First-principles data

Within PET-OMAD-S (machine-learned potential), InAl₂SbAs₂ (I4̄m2, #119) is found to have an E_form of -0.2 eV atom⁻¹.
SrCdSi (P6̄m2, #187) was studied in r²SCAN (remark: without LO-TO splitting), where its ω_max(Γ) equals 272 1/cm.
Experimentally, LiCl (Fm-3m) at ambient pressure has a volume of 17.00 Å³/atom (diffraction). rock-salt LiCl (at 2.5 gigapascals) was studied in PBE, where its mean atomic volume equals 16 Å3/atom.
L12 LiAl₃ was studied in PBEsol, where its electron-phonon coupling constant λ equals 0.374 and its mean free path le of conduction electrons at 300 K equals 17.76 nm.
Within PBEsol, ZrIrSi₃ (I4mm, #107) (using the LaIrSi₃ cell parameters) is found to have an average nearest-neighbor distance of 2.498 angstrom and an average of the 17 shortest interatomic distances from the Zr site of 3.256 angstrom.
RbK3Cl4 (Pm-3m) was studied in PBEsol, where its mean atomic volume equals 32 Å3/atom.
Experimentally, InP (F-43m) at ambient pressure has a hole mass of 0.6 m_e (300 K). Within PBE, zinc-blende InP (F-43m) (at 2 GPa) is found to have a directional harmonic mean hole mass ⟨1/mh*⟩⁻¹ of 0.148 mₑ.
NiB (Cmcm, #63) (ε_biax = -3.6% in the (100) plane) was studied in LDA, where its density of states within about 0.2 eV of the Fermi energy equals 0.300 states/eV per atom, its mean magnitude of the group velocity on the Fermi surface equals 4.249 10⁵ m/s, its strain energy equals 30.42 meV per atom and its mean in-plane stress (negative in compression) equals -18.89 GPa.
antifluorite K₂Te (ε_biax = +1% in the (001) plane) was studied in PBEsol, where its isotropic aggregate VP equals 2.993 km s⁻¹, its transverse sound velocity vt of the polycrystalline aggregate equals 1.647 km s⁻¹ and its θD from elastic constants equals 154.2 K.
Within PBE, rock-salt TiN (Fm3̄m, #225) is found to have a density of states within about 0.4 eV of the Fermi energy of 0.418 states/eV per atom.
NbMo₂ (I4/mmm, #139) was studied in r²SCAN, where its E_form equals -0.1 eV atom⁻¹.
InAl₂P₂As (I4̄m2, #119) was studied in PBEsol, where its E_form equals -0.4 eV atom⁻¹.